Computed values

formula, space group, method, result, experimental value
antifluorite Li2Se, "Fm-3m, No. 225", vdW-DF2, unit-cell parameter a 6.087 Å, a = 6.01 Å (cF12)
Ba2GdNbO6, I4/m, hybrid DFT (HSE06), unit-cell parameter a 5.979 Å; c-axis length 8.542 Å, "a = 5.994, c = 8.511 Å (tetragonal)"
fluorite-type H2La, "Fm-3m, No. 225", RPBE, unit-cell parameter a 5.706 Å, "a = 5.66 Å (fcc, approximate value, X-ray diffraction)"
Na2In2GeSe6, Cc, BEEF-vdW, unit-cell parameter a 12.986 Å; b-axis length 8.342 Å; c-axis length 13.204 Å; lattice angle β 108.70 °, -
chalcopyrite CdP2Si, -, hybrid DFT (HSE06), unit-cell parameter a 5.692 Å; c-axis length 10.489 Å, "a = 5.678, c = 10.431 Å (chalcopyrite, 298 K)"
orthorhombic B2CsNbO6, "Pmn21, No. 31", r2SCANh, unit-cell parameter a 7.560 Å; b-axis length 3.988 Å; c-axis length 9.746 Å, "a = 7.527, b = 3.988, c = 9.717 Å (diffraction, on the paper's own axes)"
B2 RhSc, -, PBE+D3, unit-cell parameter a 3.187 Å, a = 3.206 Å (experimental lattice constant quoted from earlier work)
geversite (PtSb2), -, r2SCAN+D3, unit-cell parameter a 6.468 Å, a = 6.44 Å